We ran PBEsol on monoclinic InAlTe3 (#11) (on the lattice of BiAlTe3) (remark: without LO-TO splitting) and found that its highest phonon wavenumber at q = 0 (without LO–TO splitting) is 364 1/cm.
We ran r2SCAN on monoclinic Ag2Cu3Al2 (#12) (-3% uniaxial strain along [001], other dimensions held) (remark: without LO-TO splitting) and found that its highest phonon wavenumber at q = 0 (without LO–TO splitting) is 292 1/cm.
When rhombohedral H6O2ICl (#160) (-3% biaxial strain in the (0001) plane, other dimensions held) is calculated with optB88-vdW (remark: doubtful: it relaxed to a cell whose proportions differ from the given one's by over 8%; without LO-TO splitting), the highest phonon wavenumber at q = 0 (without LO–TO splitting) is 2827 1/cm.
When orthorhombic cesium lead tribromide (-1.2% uniaxial strain along [100]) is calculated with PBEsol (remark: without LO-TO splitting), the highest phonon wavenumber at q = 0 (without LO–TO splitting) is 146 1/cm.
When hexagonal Hf3W3Ge2Si (#189) is calculated with PBEsol (remark: without LO-TO splitting), the highest phonon wavenumber at q = 0 (without LO–TO splitting) is 441 1/cm.
When rhombohedral Hf2ZrSe6 (#148) is calculated with r2SCAN+D3(BJ) (remark: without LO-TO splitting), the highest phonon wavenumber at q = 0 (without LO–TO splitting) is 234 1/cm.
When tetragonal Na2TlPSe4 (#121) (at 4 GPa) is calculated with LDA (remark: without LO-TO splitting), the highest phonon wavenumber at q = 0 (without LO–TO splitting) is 425 1/cm.
When rhombohedral In2Al5As4Bi3 (#160) is calculated with PBEsol (remark: without LO-TO splitting), the highest phonon wavenumber at q = 0 (without LO–TO splitting) is 352 1/cm.
We ran HSE06+D3 on tetragonal VNO5 (#129) (remark: without LO-TO splitting) and found that its highest phonon wavenumber at q = 0 (without LO–TO splitting) is 1175 1/cm.
We ran PBEsol on Pb5SnSe3Te3 (P3m1) (remark: without LO-TO splitting) and found that its highest phonon wavenumber at q = 0 (without LO–TO splitting) is 139 1/cm.
We ran HSE06 on trigonal Li3Te2 (#164) (remark: without LO-TO splitting) and found that its highest phonon wavenumber at q = 0 (without LO–TO splitting) is 335 1/cm.
We ran r2SCAN on rutile lead(IV) oxide (+1.5% biaxial strain in the (110) plane, other dimensions held) (remark: without LO-TO splitting) and found that its highest phonon wavenumber at q = 0 (without LO–TO splitting) is 608 1/cm. Measurements on unstrained PbO2 (P42/mnm) find a highest zone-centre phonon of 653 cm⁻¹ (Raman).
When trigonal CsCaSbCl6 (#149) is calculated with PBEsol (remark: without LO-TO splitting), the highest phonon wavenumber at q = 0 (without LO–TO splitting) is 257 1/cm.
When rhombohedral Ba2BiSbO6 (#148) (-2% biaxial strain in the (0001) plane) is calculated with r2SCAN (remark: without LO-TO splitting), the highest phonon wavenumber at q = 0 (without LO–TO splitting) is 711 1/cm.
We ran HSE06 on hexagonal NaBeBi (#194) (remark: without LO-TO splitting) and found that its highest phonon wavenumber at q = 0 (without LO–TO splitting) is 498 1/cm.
We ran SevenNet-l3i5 (machine-learned potential) on triclinic ordered Ba0.5Ca0.5Ge2Se5 (#1) (remark: without LO-TO splitting) and found that its highest phonon wavenumber at q = 0 (without LO–TO splitting) is 288 1/cm.
We ran PET-MAD-S 1.6 (machine-learned potential) on rhombohedral SrCu4P2 (#166) (remark: without LO-TO splitting) and found that its highest phonon wavenumber at q = 0 (without LO–TO splitting) is 271 1/cm.
We ran HSE06 on rhombohedral ordered Ga0.75Al0.25P0.25As0.75 (#160) (+2.4% biaxial strain in the (11-20) plane, other dimensions held) (remark: without LO-TO splitting) and found that its highest phonon wavenumber at q = 0 (without LO–TO splitting) is 366 1/cm.
When monoclinic TaInSeCl4 (#5) is calculated with PBEsol (remark: without LO-TO splitting), the highest phonon wavenumber at q = 0 (without LO–TO splitting) is 356 1/cm.
When trigonal TlSiS3 (#162) (+1% biaxial strain in the (0001) plane) is calculated with r2SCAN+D3(BJ) (remark: without LO-TO splitting), the highest phonon wavenumber at q = 0 (without LO–TO splitting) is 530 1/cm.
We ran HSE06 on Ti3Mn (Immm) (at 4.5 GPa) (remark: without LO-TO splitting) and found that its highest phonon wavenumber at q = 0 (without LO–TO splitting) is 313 1/cm.
We ran PET-MAD-S 1.6 (machine-learned potential) on rhombohedral ordered Mg0.5Zn0.5In2O4 (#160) (remark: without LO-TO splitting) and found that its highest phonon wavenumber at q = 0 (without LO–TO splitting) is 658 1/cm.
When AgNCO (P21/m) (-4.5% uniaxial strain along [100]) is calculated with PET-MAD-S 1.6+D3(BJ) (machine-learned potential) (remark: without LO-TO splitting), the highest phonon wavenumber at q = 0 (without LO–TO splitting) is 2223 1/cm. Measurements on unstrained AgNCO (P21/m) find a highest zone-centre phonon of 2152 cm⁻¹ (powder, FT-IR absorption).
We ran r2SCAN on tetragonal Ti2W (#139) (remark: without LO-TO splitting) and found that its highest phonon wavenumber at q = 0 (without LO–TO splitting) is 277 1/cm.
When orthorhombic LaGe5 (#71) (+2.25% biaxial strain in the (100) plane) is calculated with LDA (remark: without LO-TO splitting), the highest phonon wavenumber at q = 0 (without LO–TO splitting) is 202 1/cm.
We ran PBEsol on hexagonal Ti2NbC2Si (#186) (remark: without LO-TO splitting) and found that its highest phonon wavenumber at q = 0 (without LO–TO splitting) is 681 1/cm.
When tetragonal PtNi2Pb (#119) (on the lattice of PtNi2Ga) is calculated with r2SCAN (remark: without LO-TO splitting), the highest phonon wavenumber at q = 0 (without LO–TO splitting) is 278 1/cm.
We ran PET-OMat-S (machine-learned potential) on YTiWIr2 (I-4m2) (remark: without LO-TO splitting) and found that its highest phonon wavenumber at q = 0 (without LO–TO splitting) is 276 1/cm.
We ran HISS on orthorhombic SnSi5C6 (#25) (remark: without LO-TO splitting) and found that its highest phonon wavenumber at q = 0 (without LO–TO splitting) is 944 1/cm.
When Zr2Ti3VO2 (Imm2) is calculated with HSE06 (remark: without LO-TO splitting), the highest phonon wavenumber at q = 0 (without LO–TO splitting) is 539 1/cm.
We ran CHGNet 0.3.0 (machine-learned potential) on VRuO4 (Cmmm) (on the lattice of TaRuO4) (remark: without LO-TO splitting) and found that its highest phonon wavenumber at q = 0 (without LO–TO splitting) is 462 1/cm.
When tetragonal Pb5C4Ge (#119) (+1% biaxial strain in the (001) plane, other dimensions held) is calculated with PET-OMat-S (machine-learned potential) (remark: without LO-TO splitting), the highest phonon wavenumber at q = 0 (without LO–TO splitting) is 477 1/cm.